First-principles data

At the GFN1-xTB (tight binding) level, laitakarite (Bi4Se3) (+2% (10-10) biaxial strain) shows an average volume per atom of 27.9 Å³/atom. When unstrained Bi4Se3 (R-3m) is measured, the volume is 30.08 Å³/atom (diffraction).
At the DFT (r2SCAN) level, Hf6NO (R-3) shows an average volume per atom of 17.2 Å³/atom.
According to DFT (PBEsol), anticotunnite Li2O (ε_[001] = -0.75%, uniaxial) has an average volume per atom of 7.6 Å³/atom. Experimentally, unstrained Li2O (Fm-3m) has a volume of 8.22 Å³/atom (diffraction).
According to DFT (PBEsol), LiNO3 (R-3c) (ε_[1-100] = +1.5%, uniaxial) has an average volume per atom of 9.5 Å³/atom.
At the DFT (r2SCAN) level, Ta3Co5 (Cmmm) (ε_[010] = -2.4%, uniaxial) shows an average volume per atom of 12.8 Å³/atom.
At the EAM (force field) level, Pt5Ag4 (I4/mmm) shows an average volume per atom of 15.3 Å³/atom.
At the r2SCAN+D3(BJ) level, Ta2W2S7Te (P3m1) shows an average volume per atom of 19.6 Å³/atom.
At the GFN1-xTB (tight binding) level, TaWMo2Se8 (P-6m2) (remark: doubtful: it relaxed to a cell whose proportions differ from the given one's by over 8%) shows an average volume per atom of 19.3 Å³/atom.
According to r2SCAN+D4, 36H-SiC has an average volume per atom of 10.3 Å³/atom. In the lab, SiC (P3m1) shows a volume of 10.33 Å³/atom (diffraction).
According to SCAN+rVV10, BiAs2Te3 (P-3m1) has an average volume per atom of 28.2 Å³/atom.
According to r2SCAN+rVV10, C2H3HgClN (P21/m) has an average volume per atom of 12.9 Å³/atom.
According to DFT (r2SCAN), BaZn2Bi2 (P-3m1) has an average volume per atom of 31.2 Å³/atom.
At the Stillinger-Weber (force field) level, ZnHg4Se2Te3 (I-4m2) (+0.5% (001) biaxial strain) shows an average volume per atom of 30.4 Å³/atom.
At the N12 level, Ba6SnO8 (Fm-3m) shows an average volume per atom of 20.4 Å³/atom.
According to HISS, PoCl2 (Fm-3m) has an average volume per atom of 28.0 Å³/atom. In experiments on PoCl2 (Pmmm), the volume is 23.77 Å³/atom (diffraction).
At the vdW-DF-C09 level, CaAg2Si2 (I4/mmm) (+1.2% (100) biaxial strain) shows an average volume per atom of 19.1 Å³/atom.
According to DFT (PBEsol), CoGe2 (P42/mnm) (+1% (001) biaxial strain) has an average volume per atom of 16.4 Å³/atom.
According to EAM (force field), WMo2 (P-1) has an average volume per atom of 15.8 Å³/atom.
According to DFT (PBEsol), MnFe3Co3 (Fmm2) (ε_[010] = +1.2%, uniaxial) has an average volume per atom of 10.9 Å³/atom.
According to DFT (PBEsol), RhZn2Ga (P21/m) has an average volume per atom of 13.9 Å³/atom.
According to DFT (PBEsol), TaFe4Zn (F-43m) has an average volume per atom of 12.1 Å³/atom.
At the DFT (r2SCAN) level, Bi2Se3 (P21/m) shows an average volume per atom of 31.9 Å³/atom. Measurements on Bi2Se3 (R-3m) find a volume of 28.38 Å³/atom (diffraction).
According to DFT (PBEsol), Ba3Ge4 (Cmmm) (-1% biaxial strain in the (001) plane) has an average volume per atom of 30.0 Å³/atom. In experiments on unstrained Ba3Ge4 (Cmmm), the volume is 31.12 Å³/atom (diffraction).
According to rVV10, C6H6Cl2N2O (P-1) has an average volume per atom of 11.1 Å³/atom.